First-principles data

* Ti2Au2C (space group No. 166), (10-11)-oriented surface, d_slab = 7.9 Å: DFT-r2SCAN (remark: doubtful) electronic density of states near the Fermi level (within about 0.2 eV) 0.635 states/eV per atom
* B2AsP (space group No. 115), V(As)^{0} center, cell size N_atoms = 32: HSE06+D3(BJ) computed electronic gap between occupied and empty levels 0.000 eV
* SrAu3Sn3 (space group No. 59), (010)-oriented surface, d_slab = 11.2 Å: r2SCAN+SOC electronic density of states near the Fermi level (within about 0.2 eV) 0.327 states/eV per atom
* NbVMo3 (space group No. 63), (010)-oriented surface, d_slab = 15.6 Å: DFT-HSE06 electronic density of states near the Fermi level (within about 0.2 eV) 0.517 states/eV per atom
* BaAu2SiSe4 (space group No. 23), (001)-oriented surface, d_slab = 8.2 Å: DFT-r2SCAN CBM depth below vacuum 3.52 eV
* MgZn2-type KAg2, Hf(K) center, 1 out of 12: DFT-PBEsol (remark: doubtful) ΔE_sub 1.59 eV
* AuAlS2 (space group R-3m), neutral S vacancy, 64-atom cell: DFT-r2SCAN average outward breathing displacement of the defect's nearest neighbours -0.483 Å, maximum host-atom displacement Δr_max 1.970 Å
* MgZrO3 (space group No. 148), Ga(Mg) center, 1 out of 8: DFT-r2SCAN computed width of the largest electronic gap close to EF 4.734 eV, computed electronic gap between occupied and empty levels 0.000 eV
* RuCo2GeSi2 (space group No. 99), (110)-oriented surface, d_slab = 8.1 Å: DFT-PBEsol E_surf 1.17 J m-2
* Ge6Si5C (space group No. 8): DFT-PBEsol electronic density of states near the Fermi level (within about 0.4 eV) 0.100 states/eV per atom
* MgRh3In2 (space group No. 164), (10-10)-oriented surface, d_slab = 7.7 Å: DFT-HSE06 electronic density of states near the Fermi level (within about 0.2 eV) 0.267 states/eV per atom
* Hf2NbVN4 (space group No. 8), (010)-oriented surface, d_slab = 4.7 Å: DFT-r2SCAN electron work function 3.55 eV
* CaWO4 (space group C2/c), Mn substituting for W, 1 in 4: DFT-HSE06 (remark: doubtful) computed width of the largest electronic gap close to EF 2.198 eV
* CrGaF4 (space group C2/c), Sn substituting for Ga, 1 in 6: r2SCAN+rVV10 computed width of the largest electronic gap close to EF 1.234 eV, computed electronic gap between occupied and empty levels 0.000 eV
* Mn2CoS3O3 (space group No. 8): r2SCAN+rVV10 ρ 4.295 g/cm^3, nearest-neighbor distance averaged over all atoms 2.029 Å, lattice constant a 13.41 Å, cell length b 3.031 Å, unit cell dimension c 6.159 Å, lattice parameter β (conventional cell) 104.8 °
* Ta5C2N3 (space group No. 8): DFT-r2SCAN lattice constant a 7.714 Å, cell length b 2.982 Å, unit cell dimension c 10.04 Å
* MgCu2In (space group No. 225), (110)-oriented surface, d_slab = 6.6 Å: PET-OMat-S (machine-learned potential) E_surf 0.86 J m-2
* Hf4SSe6Te (space group P3m1), I substituting for Se (site 6 of 6), 1 in 24: r2SCAN+D3(BJ) electronic density of states near the Fermi level (within about 0.4 eV) 0.210 states/eV per atom
* FrRbSb3 (space group No. 69), V(Rb)^{0} center, pure-element reservoirs, 30-atom supercell: mBEEF defect formation energy 2.10 eV
* Mo4S5Se2Te (space group No. 6): PET-MAD-S 1.6+D3(BJ) (machine-learned potential) lowest optical-branch frequency at the BZ center (negative for an imaginary mode) 76.79 cm^-1
* AgBiTe2 (space group No. 166), I(Te) center, 1 out of 14: DFT (LDA) (remark: doubtful: it includes the strain energy of another functional's geometry) ΔE_sub -0.60 eV
* fergusonite YNbO4 (space group C2/c), V substituting for Y, 1 in 8: BLYP cell spin magnetic moment 2 Bohr magnetons, largest local magnetic moment (spin contribution) 1.825 Bohr magnetons
* Ag2GeS3 (space group No. 9): DFT-HSE06 computed direct band gap 1.573 eV; vs observed: Ag2GeS3 (Cmc21): smallest direct gap = 2.13 eV (powder, UV-vis diffuse reflectance)
* Hf4TiW (space group No. 38): PET-MAD-S 1.6 (machine-learned potential) bulk modulus 104 GPa